formula & space group & system & method & remark & result & experiment \\
\hline
Tl2CdSnSe4 & I-42m & - & vdW-DF2 & - & theoretical band gap 0.9 eV & band gap = 1.39 eV (optical) \\
rock-salt YbSe & - & - & optB86b-vdW & - & formation energy -2.0 eV/atom & formation enthalpy = -443.9 kJ/mol, or -2.3004 eV/atom (298 K) \\
dolomite (CaMg(CO3)2) & - & - & PBEsol & - & formation energy -2.2 eV/atom & formation enthalpy = -2324.5 kJ/mol (dolomite, 298 K) \\
Bi12TiO20 & I23 & - & HSE06+D3 & - & theoretical band gap 3.5 eV & band gap = 3.1 eV (optical absorption edge) \\
orthorhombic BeAl2O4 & Pnma & - & rev-vdW-DF2 & - & bulk modulus 220 GPa & bulk modulus = 240 GPa (single crystal, aggregate average of measured single-crystal elastic constants) \\
gadolinium gallium garnet (Gd3Ga5O12) & - & - & r²SCAN+D3 & - & bulk modulus 177 GPa & bulk modulus = 169 GPa (X-ray diffraction in a diamond-anvil cell to 10.2 GPa) \\
eta-AuSn4 & Ccce & - & BEEF-vdW & - & volume 27 Å³/atom & AuSn4 (Aea2): volume = 24.84 Å³/atom (diffraction) \\
vysotskite (PdS) & P42/m & - & PBEsol & - & volume 17 Å³/atom & volume = 17.07 Å³/atom (diffraction) \\
alpha-NiS & - & - & r²SCAN+rVV10 & - & isotropic shear modulus 53.0 GPa; isotropic Young's modulus 138 GPa; isotropic Poisson's ratio 0.304; elastic constant C11 200 GPa; elastic constant C12 83.4 GPa; elastic constant C13 76.6 GPa & - \\
orthorhombic BaMgF4 & Cmc21 & - & RPBE & - & isotropic shear modulus 24.7 GPa; isotropic Young's modulus 63.7 GPa; isotropic Poisson's ratio 0.290; elastic constant C11 106 GPa; elastic constant C12 28.7 GPa; elastic constant C13 54.0 GPa & shear modulus = 33.18 GPa (orthorhombic, 293 K, Hill average of measured single-crystal constants, ultrasonic pulse), Poisson's ratio = 0.269 (orthorhombic, 293 K, Hill average of measured single-crystal constants, ultrasonic pulse) \\
tetragonal BiOCl & P4/nmm & geometry: r2SCAN-rVV10 & QSGW & - & theoretical band gap 4.7 eV & band gap = 3.29 eV (powder, optical absorption edge) \\
EuTiO3 & Pm-3m & - & revPBE & - & formation energy -3.0 eV/atom & - \\
SrFe12O19 & P63/mmc & - & r²SCAN+D3 & D3 may have made this false; with HSE06's ε∞ & highest phonon at Γ with LO-TO splitting 739 cm⁻¹ & - \\
Fe2BP3O12 & P63/m & - & vdW-DF2 & in its own antiferromagnetic order & magnetic moment 0.0 μB/atom & - \\
hexagonal Cr2GaC & P63/mmc & - & LAK & - & spin moment of Cr 2.05 μB & - \\
cubic TlI & - & - & OFR2 & - & TO phonon at Γ 29.5 cm⁻¹ & zone-centre TO phonon = 52 cm⁻¹ (CsCl type) \\